Calculations on wurtzite cadmium telluride with revPBE (remark: without LO-TO splitting) yield a maximum zone-center phonon frequency (no LO-TO splitting) of 132 cm-1. In the lab, CdTe (F-43m) shows a highest zone-centre phonon of 141 cm⁻¹ (Raman scattering).
Calculations on rutile germanium dioxide with rigid-ion Morse (force field) (remark: without LO-TO splitting) yield a maximum zone-center phonon frequency (no LO-TO splitting) of 974 cm-1. As measured, it has a highest zone-centre phonon of 870 cm⁻¹ (rutile, single crystal, B2g, Raman).
With MACE-MPA-0 (machine-learned potential), we obtain for TaNbMn₂Ru₄ (R3̄m) (remark: without LO-TO splitting) a maximum zone-center phonon frequency (no LO-TO splitting) of 228 cm-1.
Calculations on MoSeTe (P6̄m2) (biaxially strained by +2.4% in the (0001) plane) with rev-vdW-DF2 (remark: without LO-TO splitting) yield a maximum zone-center phonon frequency (no LO-TO splitting) of 320 cm-1.
Calculations on RbN₂ (I4/mmm) with DFT-r2SCAN (remark: without LO-TO splitting) yield a maximum zone-center phonon frequency (no LO-TO splitting) of 2003 cm-1.
With DFT-PBEsol, we obtain for stannite CuZn₂GaS₄ (-0.75% strain applied along the [001] axis) (remark: without LO-TO splitting) a maximum zone-center phonon frequency (no LO-TO splitting) of 351 cm-1.
With PBE+D4, we obtain for InAl₃Sb₂As₂ (Amm2) (remark: without LO-TO splitting) a maximum zone-center phonon frequency (no LO-TO splitting) of 345 cm-1.
Calculations on beta-lithium phosphate (Pmn2₁) with DFT-PBE (remark: without LO-TO splitting) yield a maximum zone-center phonon frequency (no LO-TO splitting) of 1006 cm-1. When it is measured, the highest zone-centre phonon is 1093 cm⁻¹ (powder, infrared absorption).
With PET-OMat-S (machine-learned potential), we obtain for Al₂AgCu (P6̄m2) (remark: without LO-TO splitting) a maximum zone-center phonon frequency (no LO-TO splitting) of 295 cm-1.
Calculations on stannite-type CZTSe with WC (remark: without LO-TO splitting) yield a maximum zone-center phonon frequency (no LO-TO splitting) of 227 cm-1. In the lab, Cu2ZnSnSe4 (I-4) shows a highest zone-centre phonon of 236 cm⁻¹ (powder, Raman).
Calculations on Al3Sn (I4/mmm) with DFT-PBEsol (remark: without LO-TO splitting) yield a maximum zone-center phonon frequency (no LO-TO splitting) of 245 cm-1.
Calculations on TaZrSi2 (R-3m) with WC (remark: without LO-TO splitting) yield a maximum zone-center phonon frequency (no LO-TO splitting) of 372 cm-1.
With DFT-PBEsol, we obtain for Pt₂NBr (P4̄m2) (remark: without LO-TO splitting) a maximum zone-center phonon frequency (no LO-TO splitting) of 700 cm-1.
Calculations on ordered GaTe₀.₁₂₅Se₀.₈₇₅ (P3m1) with PET-OMat-S+D3(BJ) (machine-learned potential) (remark: without LO-TO splitting) yield a maximum zone-center phonon frequency (no LO-TO splitting) of 296 cm-1.
Calculations on GdScAlN₃ (Imm2) with PET-OMat-S+D3(BJ) (machine-learned potential) (remark: without LO-TO splitting) yield a maximum zone-center phonon frequency (no LO-TO splitting) of 624 cm-1.
Calculations on nickel disilicide (Fm3̄m) (-1% strain applied along the [110] axis) with DFT-PBEsol (remark: without LO-TO splitting) yield a maximum zone-center phonon frequency (no LO-TO splitting) of 340 cm-1.
With DFT-PBE, we obtain for rock-salt titanium carbide (Fm3̄m) (remark: without LO-TO splitting) a maximum zone-center phonon frequency (no LO-TO splitting) of 513 cm-1.
Calculations on IrNiSi₄ (P4/mmm) with DFT-PBEsol (remark: without LO-TO splitting) yield a maximum zone-center phonon frequency (no LO-TO splitting) of 425 cm-1.
With PET-OMat-S (machine-learned potential), we obtain for PbFeO₂ (P4/mmm) (remark: without LO-TO splitting) a maximum zone-center phonon frequency (no LO-TO splitting) of 222 cm-1.
With SevenNet-l3i5 (machine-learned potential), we obtain for Ti₅AlSiC₃ (R3m) (remark: without LO-TO splitting) a maximum zone-center phonon frequency (no LO-TO splitting) of 679 cm-1.
Calculations on a 2D sheet of hafnium disulfide (ε_biax = +2.25% in plane) with SevenNet-0 (machine-learned potential) (remark: without LO-TO splitting) yield a maximum zone-center phonon frequency (no LO-TO splitting) of 313 cm-1.
With SevenNet-0+D3(BJ) (machine-learned potential), we obtain for MgCd₂HgTe₄ (Pm) (remark: without LO-TO splitting) a maximum zone-center phonon frequency (no LO-TO splitting) of 252 cm-1.
Calculations on ordered Al₀.₅Ga₀.₅N (P4/mmm) (+1% uniaxial deformation along [110], cell otherwise fixed) with PBE+D3(BJ) (remark: without LO-TO splitting) yield a maximum zone-center phonon frequency (no LO-TO splitting) of 645 cm-1.
With DFT-PBE, we obtain for ScInN2 (P4/mmm) (+1.5% uniaxial strain along [001], other dimensions held) (remark: without LO-TO splitting) a maximum zone-center phonon frequency (no LO-TO splitting) of 466 cm-1.